Task: estimate the DFT-HSE06 result for CsCr$_{2}$Cl$_{6}$ (P-31m, no. 162).
Answer: theoretical electronic band gap 0.55 eV

Q: What does DFT-HSE06 give for LiAg2InCl6 (R3)?
A: The theoretical electronic band gap is 3.59 eV.

Task: estimate the DFT-HSE06 result for Tl$_{2}$ZnCl$_{4}$ (P2$_{1}$/m, no. 11).
Answer: theoretical electronic band gap 4.52 eV

Task: estimate the DFT-HSE06 result for Sn$_{5}$Se$_{6}$ (C2/m, no. 12).
Answer: theoretical electronic band gap 0.00 eV

Q: What does DFT-HSE06 give for La$_{2}$Pt$_{4}$SbAs$_{3}$ (P-4m2, no. 115)?
A: The theoretical electronic band gap is 0.00 eV.

Task: estimate the r2SCAN+rVV10 result for Cu(SCN)2 (P-1).
Answer: theoretical electronic band gap 0.90 eV
In the lab, Cu(SCN)2 (P-1) shows an optical gap of 1.3 eV (give or take 0.1, at an unstated temperature, by diffuse reflectance, on a powder).

Q: What does DFT-r2SCAN give for Lu4(Te4O10)(SO4)4 (P-1)?
A: The theoretical electronic band gap is 4.25 eV.

Q: What does DFT-HSE06 give for FeMoTe$_{2}$ (P3m1, no. 156)?
A: The theoretical electronic band gap is 0.13 eV.

Q: What does DFT-HSE06 give for Ca$_{2}$Ir$_{3}$AlSi$_{4}$ (P-4m2, no. 115)?
A: The theoretical electronic band gap is 0.00 eV.

Q: What does DFT-r2SCAN give for rhombohedral Na₃Y₃US₈ (R3̄m)?
A: The theoretical electronic band gap is 0.92 eV.

Q: What does DFT-HSE06 give for Mg$_{2}$SnGeN$_{4}$ (Pmn2$_{1}$, no. 31)?
A: The theoretical electronic band gap is 2.73 eV.

Q: What does DFT-HSE06 give for LiLa$_{3}$SiS$_{7}$ (P6$_{3}$, no. 173)?
A: The theoretical electronic band gap is 2.79 eV.

Task: estimate the DFT-HSE06 result for hexagonal FeGe (P6/mmm, no. 191).
Answer: theoretical electronic band gap 0.00 eV
When it is measured, the band gap is 0 eV (hexagonal kagome (CoSn type), metallic, no gap).

Task: estimate the DFT-HSE06 result for monoclinic Tl₃SmSb₂Se₆ (C2/m) (remark: 4f levels left out).
Answer: theoretical electronic band gap 1.11 eV

Q: What does DFT-HSE06 give for Cs3TlTh2Te6 (C2/m)?
A: The theoretical electronic band gap is 1.35 eV.

Task: estimate the DFT-HSE06 result for alpha-Zn2P2O7 (C2/c).
Answer: theoretical electronic band gap 5.94 eV